## cubic rubidium nickel fluoride, neutral vacant F site (Vac(F)), calculated in a cell of 30 atoms
r²SCANh results
calculated largest E_g near the Fermi energy: 1.158 eV
total magnetic moment per cell: 1 Bohr magnetons
largest single-site spin moment (m_max): 1.773 Bohr magnetons

## Sr2CaPbS4 (P2/m), neutral vacant S site (Vac(S)) (next to 1 Ca, 2 Pb and 3 Sr), calculated in a cell of 32 atoms
DFT-PBEsol results
remark: doubtful
calculated largest E_g near the Fermi energy: 1.211 eV

## Tl6SBr4 (P4/mnc)
r²SCANh results
calculated largest E_g near the Fermi energy: 2.488 eV
calculated energy gap between occupied and unoccupied states: 2.488 eV

## Ag2ZnSiS4 (Pc), Sb atom occupying a Si lattice site (Sb(Si)), 1 out of 4
DFT-HSE06 results
calculated largest E_g near the Fermi energy: 0.941 eV
calculated energy gap between occupied and unoccupied states: 0.713 eV
total magnetic moment per cell: 1 Bohr magnetons
largest single-site spin moment (m_max): 0.206 Bohr magnetons
experiment: undoped Ag2ZnSiS4 (Pc): optical gap 3.28 eV (at an unstated temperature, by diffuse reflectance spectroscopy)

## LiCaCl3 (R3c)
DFT-HSE06 results
calculated largest E_g near the Fermi energy: 7.205 eV
calculated energy gap between occupied and unoccupied states: 7.205 eV

## alpha-yttrium fluorosulfide (P4/nmm), As atom occupying a S lattice site (As(S)), 1 out of 8
PBE0 results
calculated largest E_g near the Fermi energy: 1.614 eV
calculated energy gap between occupied and unoccupied states: 1.614 eV
total magnetic moment per cell: 1 Bohr magnetons
largest single-site spin moment (m_max): 0.512 Bohr magnetons

## FrLiPo (P4/nmm)
DFT-HSE06 results
calculated largest E_g near the Fermi energy: 1.836 eV
calculated energy gap between occupied and unoccupied states: 1.836 eV

## Pb4Cd2SnTe7 (Cm)
DFT-HSE06 results
calculated largest E_g near the Fermi energy: 0.472 eV
calculated energy gap between occupied and unoccupied states: 0.472 eV

## MoZnInF6 (P312), neutral vacant F site (Vac(F)), calculated in a cell of 27 atoms
DFT-HSE06 results
remark: doubtful
calculated largest E_g near the Fermi energy: 1.690 eV

## barium bromide (P31m)
CAM-B3LYP results
calculated largest E_g near the Fermi energy: 7.994 eV
calculated energy gap between occupied and unoccupied states: 7.994 eV

## TiSn3S7Se (R3m), neutral Se self-interstitial (Se(i)), calculated in a cell of 24 atoms
DFT-HSE06 results
calculated largest E_g near the Fermi energy: 0.228 eV
calculated energy gap between occupied and unoccupied states: 0.000 eV
total magnetic moment per cell: 0.000 Bohr magnetons
largest single-site spin moment (m_max): 0.000 Bohr magnetons

## In4AlP2As3 (Imm2)
RS-DDH results
calculated largest E_g near the Fermi energy: 0.908 eV
calculated energy gap between occupied and unoccupied states: 0.908 eV

## HfZr2TiO8 (C2/m), neutral Ti-on-Zr antisite defect (Ti(Zr)), calculated in a cell of 36 atoms
DD-r²SCANH results
calculated largest E_g near the Fermi energy: 4.790 eV
calculated energy gap between occupied and unoccupied states: 4.790 eV

## CsAcS2 (R3m)
HISS results
calculated largest E_g near the Fermi energy: 4.137 eV
calculated energy gap between occupied and unoccupied states: 4.137 eV

## SnGe8Si3 (Pm)
TASK results
calculated largest E_g near the Fermi energy: 0.679 eV
calculated energy gap between occupied and unoccupied states: 0.679 eV

## lithium manganese silicate (Pmn21), neutral vacant O site (Vac(O)) (site 3 of 3), calculated in a cell of 32 atoms
DFT-r2SCAN results
calculated largest E_g near the Fermi energy: 2.739 eV
calculated energy gap between occupied and unoccupied states: 2.739 eV

## Cd4OF6 (P42/nmc), neutral vacant Cd site (Vac(Cd)), calculated in a cell of 44 atoms
DFT-HSE06 results
remark: doubtful
calculated largest E_g near the Fermi energy: 1.966 eV

## HfGeO4 (I41/amd), neutral H interstitial, 36-atom cell
DFT-HSE06 results
calculated largest E_g near the Fermi energy: 3.391 eV
calculated energy gap between occupied and unoccupied states: 1.817 eV
total magnetic moment per cell: 1 Bohr magnetons
largest single-site spin moment (m_max): 0.157 Bohr magnetons

## Cs2NaLi3As2 (Pm), neutral vacant Li site (Vac(Li)) (next to 3 As, 1 Li and 2 Na), calculated in a cell of 32 atoms
DFT-HSE06 results
calculated largest E_g near the Fermi energy: 1.134 eV
calculated energy gap between occupied and unoccupied states: 0.000 eV

## WMoSSe3 (R3m)
DFT-PBEsol results
calculated largest E_g near the Fermi energy: 0.677 eV
calculated energy gap between occupied and unoccupied states: 0.677 eV

## Ag3TaSSe3 (R3m), neutral S vacancy, 32-atom cell
DFT-PBEsol results
calculated largest E_g near the Fermi energy: 1.463 eV
calculated energy gap between occupied and unoccupied states: 1.463 eV

## Cu3PSe4 (Pmn21), Sn substituting for P, 1 in 4
DFT-r2SCAN results
calculated largest E_g near the Fermi energy: 0.210 eV
calculated energy gap between occupied and unoccupied states: 0.000 eV
experiment: undoped Cu3PSe4 (Pmn21): band gap 1.4 eV (powder, 295 K, diffuse reflectance)

## Zr2Sn2S5Se3 (P3m1), P atom occupying a S lattice site (P(S)) (site 4 of 5), 1 out of 20
PBE0 results
remark: doubtful
calculated largest E_g near the Fermi energy: 1.022 eV

## tin monosulfide (P4/m)
TASK results
calculated largest E_g near the Fermi energy: 1.236 eV
calculated energy gap between occupied and unoccupied states: 1.236 eV
experiment: SnS (orthorhombic layered, Pnma): band gap 1.15 eV (80 K, optical absorption)

## CdInSbS (R3m), Ag substituting for Cd, 1 in 7
DFT-HSE06 results
calculated largest E_g near the Fermi energy: 0.281 eV
calculated energy gap between occupied and unoccupied states: 0.000 eV

## zinc telluride (P6422), Sn atom occupying a Te lattice site (Sn(Te)), 1 out of 12
HSE12 results
remark: doubtful
calculated largest E_g near the Fermi energy: 0.782 eV
calculated energy gap between occupied and unoccupied states: 0.000 eV
total magnetic moment per cell: 0.500 Bohr magnetons
largest single-site spin moment (m_max): 0.094 Bohr magnetons
experiment: undoped ZnTe (cubic, F-43m): band gap 2.26 eV (300 K)

## copper(I) dicyanamide (Cmcm), Al atom occupying a C lattice site (Al(C)), 1 out of 12
MS0 results
calculated largest E_g near the Fermi energy: 1.740 eV
calculated energy gap between occupied and unoccupied states: 0.409 eV

## tetradymite-type Bi2Te2Se (R-3m)
HSE06+D3(BJ) results
calculated largest E_g near the Fermi energy: 0.497 eV
calculated energy gap between occupied and unoccupied states: 0.497 eV
experiment: band gap 0.3 eV (n-type)

## Ag2In2S3Se (C2), Te substituting for S (site 1 of 2), 1 in 12
N12-SX results
calculated largest E_g near the Fermi energy: 1.271 eV
calculated energy gap between occupied and unoccupied states: 1.271 eV

## Cd6HgSe7 (R3m)
DFT-HSE06 results
calculated largest E_g near the Fermi energy: 1.044 eV
calculated energy gap between occupied and unoccupied states: 1.044 eV

## Rb2OsO2F4 (C2/m)
PBE0 results
calculated largest E_g near the Fermi energy: 4.003 eV
calculated energy gap between occupied and unoccupied states: 4.003 eV

## RbRuCl6 (R-3m)
optB88-vdW results
calculated largest E_g near the Fermi energy: 0.497 eV
calculated energy gap between occupied and unoccupied states: 0.497 eV